First-principles data

According to HSE06 hybrid DFT, Pb substituting for Sn in AuSnAs (space group P3m1) (1 in 9) has a density of states within about 0.4 eV of the Fermi energy of 0.420 states/eV per atom.
At the GGA-PBEsol level, a (101) slab of SnTe3 (space group P4/nmm, no. 129) (slab thickness = 8.3 Å) shows a vacuum work function of 4.58 eV.
At the HSE06 hybrid DFT level, a neutral As vacancy (site 4 of 5) in Al8PAs5Sb2 (space group Cm) (32-atom cell, from the pure elements) (remark: doubtful: it includes the strain energy of another functional's geometry) shows an E_f of 4.15 eV.
At the HSE06 hybrid DFT level, Bi on the Ge site in Ag2In2GeSe6 (space group Cc, no. 9) (1-in-4 replacement) shows a substitution energy E_sub of 1.82 eV.
At the MACE-MPA-0 (machine-learned potential) level, Sc6CuTe2 (space group P-62m, no. 189) shows an E_form of -0.62 eV atom⁻¹.
According to HSE06 hybrid DFT, HfZr2S6 (space group P-3m1, no. 164) has a calculated widest DOS gap near the Fermi level EF of 0.624 eV and a calculated ε(lowest unoccupied) − ε(highest occupied) of 0.624 eV.
At the rVV10 level, an atomically thin sheet of SbSeCl (space group R-3m, no. 166) (2L) shows a hole effective mass (harmonic mean over directions) of 1.048 m_0.
At the HSE12 level, a (10-10) slab of MnNi3Zn2 (space group P-3m1, no. 164) (slab thickness = 3.5 Å) shows a density of states within about 0.2 eV of the Fermi energy of 0.188 states/eV per atom and a spin polarisation near the Fermi level of -1.84 %.
At the GGA-PBEsol level, a neutral As vacancy (site 2 of 4) in In6GaAs7 (space group I-4m2, no. 119) (28 atoms per supercell, pure elements as reference) shows an E_f of 2.32 eV.
According to HSE06 hybrid DFT, a (10-10) slab of Zr3NiCu2Al3 (space group P-62m, no. 189) (slab thickness = 16.9 Å) has a density of states within about 0.2 eV of the Fermi energy of 0.346 states/eV per atom.
At the MS1 level, NdAgSn (space group P6_3mc, no. 186) shows a density of states within about 0.2 eV of the Fermi energy of 1.899 states/eV per atom, a spin polarisation near the Fermi level of 79.60 % and a max. atomic spin moment ms of 2.931 μ_B.
At the r2SCAN meta-GGA level, ZnSnAsSb (space group Cc, no. 9) shows an E_form of -0.17 eV atom⁻¹.
At the TM level, a (001) slab of pyrite-type ZnO2 (slab thickness = 4.9 Å) shows a CBM depth below vacuum of 3.13 eV.
According to vdW-DF-cx, the (11-20) surface of CoPdGe2Si2 (space group R3m) (7.9 Å film) has a density of states within about 0.2 eV of the Fermi energy of 0.485 states/eV per atom.
According to SCAN+rVV10, Sc2MoO6 (space group P4_2/mnm, no. 136) has a CBM effective mass of 3.15 m_0.
According to PET-OMat-S (machine-learned potential), Au4Cu (space group I4/m) (remark: without LO-TO splitting) has a maximum zone-center phonon frequency (no LO-TO splitting) of 139 cm^-1.
According to PET-MAD-S 1.6 (machine-learned potential), Nb3Al2 (space group P4/mbm, no. 127) has a min. optical phonon freq. at Γ (imag. as negative) of 105.5 cm^-1.
At the SOGGA level, neutral antisite Ag on the Pt sublattice (site 3 of 3) in Pt5AgZn4 (space group P4/mmm, no. 123) (calculated in a cell of 40 atoms) shows a density of states within about 0.4 eV of the Fermi energy of 0.260 states/eV per atom.
According to DFT-LDA, a (001) slab of Cs2IrOCl5 (space group Cmcm, no. 63) (slab thickness = 12.9 Å) has a calculated energy gap of 0.75 eV.
According to GGA-PBEsol, a (101) slab of Au2SiTe4 (space group I-42m, no. 121) (slab thickness = 5.2 Å) has a surface formation energy of 0.28 J/m2.
According to HSE06 hybrid DFT, Y on the Ru site in SrRu2O6 (space group P-31m, no. 162) (Y doping level: 16.7%) has a calculated widest DOS gap near the Fermi level EF of 1.343 eV, a calculated ε(lowest unoccupied) − ε(highest occupied) of 0.000 eV, a total spin magnetic moment of the cell of 1 μ_B and a max. atomic spin moment ms of 2.005 μ_B. In the lab, undoped SrRu2O6 (P-31m) shows a band gap of 0.4 eV (single crystal, 10 K, Ru L3 RIXS).
According to r2SCAN meta-GGA, a neutral Ba vacancy (next to 11 Ba and 1 La) in Ba8La (space group I4/mmm) (27-atom cell) has a mean radial shift ⟨Δr⟩ of the defect's first neighbours (negative if inward) of -0.054 Å and a max. displacement of host atoms of 0.296 Å.
At the r²SCAN+D3(BJ) level, La2SiBr2 (space group C2/m, no. 12) shows an average volume per atom of 33.3 A^3/atom.
At the mBEEF level, a (110) slab of ordered W0.5Mo0.5Al (space group P4mm, no. 99) (slab thickness = 11.4 Å) shows a vacuum work function of 4.61 eV.